hybrid DFT (HSE06) run on Ba2 Ca1 O9 Zr3 in Cmmm finished: theoretical VBM–CBM gap = 4.77 eV
AM05 run on rutile SnO2 in P42/mnm, +2% biaxial strain in the (110) plane, other dimensions held finished: theoretical VBM–CBM gap = 0.47 eV; vs measured: unstrained SnO2 (P42/mnm): band gap = 3.5 eV (approximate)
DFT (PBE) run on N3 Nb1 Ti2 in C2/m finished: theoretical VBM–CBM gap = 0.00 eV
DFT (r2SCAN) run on ordered In0.5Ga0.5S0.125Se0.875 in P3m1, at 2 GPa finished: theoretical VBM–CBM gap = 0.95 eV
PBE0@PBE run on willemite-II silicon nitride in I-43d finished: theoretical VBM–CBM gap = 6.24 eV; vs measured: Si3N4 (amorphous): band gap = 5.0 eV (stoichiometric)
r2SCAN+D4 run on Au1 Ga1 Te2 in P3m1, +2% biaxial strain in the (0001) plane finished: theoretical VBM–CBM gap = 0.00 eV
HSE03 run on ordered HfS0.4Se1.6 in P-3m1 finished: theoretical VBM–CBM gap = 0.77 eV; vs measured: HfS0.4Se1.6 (alloy, CdI2-type layered hexagonal, P-3m1): band gap = 1.35 eV (300 K, optical absorption)
hybrid DFT (HSE06) run on zinc-blende CdTe in F-43m, +1% uniaxial strain along [111], other dimensions held finished: theoretical VBM–CBM gap = 1.35 eV; vs measured: unstrained CdTe (F-43m): band gap = 1.5 eV (bulk)
DFT (PBE) run on SiC (silicon carbide) in P3m1, at 4.5 GPa finished: theoretical VBM–CBM gap = 1.74 eV; vs measured: SiC (4H, P63mc) at ambient pressure: band gap = 3.26 eV (below 5 K)
DFT (PBEsol) run on NiAs-type iron(II) sulfide in P6_3/mmc, on the lattice of FeSe finished: theoretical VBM–CBM gap = 0.00 eV; vs measured: unstrained FeS (phase not stated): band gap = 0.1 eV
HSE06@PBE run on zinc blende cadmium selenide in F-43m finished: theoretical VBM–CBM gap = 1.46 eV; vs measured: band gap = 1.7 eV (zincblende, 300 K)
HSE06@PBE run on h-BN in P63/mmc, +5.4% shear strain between [1-100] and [11-20] finished: theoretical VBM–CBM gap = 4.78 eV; vs measured: unstrained BN (hexagonal, P63/mmc): band gap = 6.4 eV (approximate)
optB88-vdW run on ordered Ta0.75Nb0.25C in I4/mmm, -2.25% uniaxial strain along [100], other dimensions held finished: theoretical VBM–CBM gap = 0.00 eV
HSE06@PBE run on ordered In0.375Ga0.5Al0.125Se in P3m1, +1% uniaxial strain along [1-100] finished: theoretical VBM–CBM gap = 1.21 eV
vdW-DF-cx run on TiCrN2 in P3m1, +1.5% uniaxial strain along [0001], other dimensions held finished: theoretical VBM–CBM gap = 0.00 eV
GW (G0W0@PBEsol) run on cubic barium zirconate, -1% biaxial strain in the (111) plane finished: theoretical VBM–CBM gap = 4.66 eV; vs measured: unstrained BaZrO3 (perovskite, Pm-3m): band gap = 5.0 eV (powder, optical spectroscopy)